DFT results

formula	space group	case	theory	mean atomic volume [Å^3/atom]	experiment
Sc<sub>2</sub>Si<sub>3</sub>	No. 44	-	HISS+SOC	17.9	-
SnPb<sub>3</sub>Te<sub>4</sub>	No. 65	-	PET-MAD-S 1.6 (machine-learned potential)	34.5	-
SnMgPbTe<sub>3</sub>	No. 44	-	MACE-MPA-0 (machine-learned potential)	31.8	-
Al<sub>2</sub>GaScN<sub>4</sub>	No. 65	+0.75% uniaxial strain along [100]	PET-OMAD-S (machine-learned potential)	9.4	-
SnCuSb	No. 216	-	AM05	22.5	-
NbHfSe<sub>2</sub>Te<sub>2</sub>	No. 164	-	DFT-LDA	23.6	-
Al5AsSb4	Imm2	at 1 GPa	PET-MAD-S 1.6 (machine-learned potential)	27.6	-
Mg<sub>2</sub>SiO<sub>4</sub>	No. 36	+2.4% biaxial strain in the (001) plane	rigid-ion Morse (force field)	9.4	unstrained Mg2SiO4 (Pnma): volume 10.34 Å³/atom (diffraction)
NbHf<sub>2</sub>Ge	No. 123	-	HISS	19.0	-
K4InI5	I4/m	-	PET-MAD-S 1.6+D3(BJ) (machine-learned potential)	42.5	-
Tl<sub>2</sub>RbCO<sub>3</sub>F	No. 11	-	SevenNet-0 (machine-learned potential)	20.1	-
WNb<sub>3</sub>Ta<sub>2</sub>	No. 166	-	r2SCAN meta-GGA	18.2	-
TiSnPtS6	R3	at 8 GPa	r2SCAN+D3(BJ)	17.9	-
AlAu<sub>3</sub>In<sub>3</sub>As<sub>7</sub>	No. 160	-	r2SCAN meta-GGA	25.7	-
CsRbLi2I4	Imm2	+2% biaxial strain in the (100) plane	r2SCAN meta-GGA	42.7	-
Ba<sub>2</sub>TeI<sub>2</sub>	No. 166	-	optB88-vdW	48.3	-